Computed values

crystal	space group	case	lab value	functional	remark	static k value
rock-salt magnesium sulfide	-	+1.8% [001]/[110] shear strain	unstrained MgS (rock salt, Fm-3m): static permittivity = 11	r2SCAN	-	14
LaYO3	P3m1	+2.4% uniaxial strain along [1-100]	LaYO3 (Pnma): static permittivity = 29 (film, La2O3 and Y2O3 combined 1:1)	PBE	-	24
FH2La	P6/mmm	-2% uniaxial deformation along [11-20]	-	PBEsol	-	15
InN3ScY	Imm2	+5.4% [001]/[100] shear strain	-	PBEsol	-	52
Ge2MgO6Zn	R3	-	-	PBEsol	-	13
zinc-blende aluminum nitride	-	+1.5% uniaxial deformation along [111]	AlN (F-43m): static permittivity = 8.07 (film, from the ellipsometric dielectric function)	PBE	-	9
B4 magnesium oxide	-	ε_biax = +2% in the (10-10) plane, all other strains zero	unstrained MgO (periclase, Fm-3m): static permittivity = 9.8	PBE	-	6
titanium dioxide	P3221	(11-20) in-plane biaxial strain of +1.2%	unstrained TiO2 (rutile, P42/mnm): static permittivity = 100 (static)	PBEsol	-	8
BaS2Sn	P21/c	-1% uniaxial deformation along [010]	-	r2SCAN	-	15
CdS2Zn	P3m1	uniaxial strain ∥ [0001]: -3.6%, transverse dimensions constant	-	PBEsol	-	9
wurtzite GaP	P63mc	-	GaP (F-43m): static permittivity = 10.75 (low temperature)	PBE	doubtful	13
C2SiZr	P63mc	(0001) in-plane biaxial strain of +2%	-	PBEsol	doubtful	19
bismuth oxybromide	P4/nmm	in the unit cell of BiOCl	-	PBE+D3(BJ)	-	30
spinel CdS4Y2	Fd-3m	under an applied pressure of 1.5 GPa	-	PBEsol	doubtful	14
O6Si2Sn	C2	-	-	PBEsol	-	6
perovskite cesium cadmium fluoride	-	-	-	PBE	-	10
t-hafnium oxide	-	-	HfO2 (phase not stated): static permittivity = 25 (298 K)	LDA	doubtful	45
GeHf2O6	C222	+1.5% biaxial strain in the (100) plane	-	PBE	-	5
CaCl2Cs2H2	P4/mmm	-	-	PBE+D3(BJ)	-	6
Cu2InAlO4	P-3m1	-	-	PBE	doubtful	10
ilmenite sodium antimonate	-	(0001) in-plane biaxial strain of +0.5%	-	PBEsol	-	8
BaHBr	P4/nmm	on the lattice of BaFBr	-	PBE	-	10
B1 silver chloride	-	(110) in-plane biaxial strain of -1.5%	unstrained AgCl (Fm-3m): static permittivity = 11.2 (298 K)	PBEsol	-	12
H3Li2Na	P-3m1	+1% uniaxial deformation along [11-20]	-	PBEsol	-	13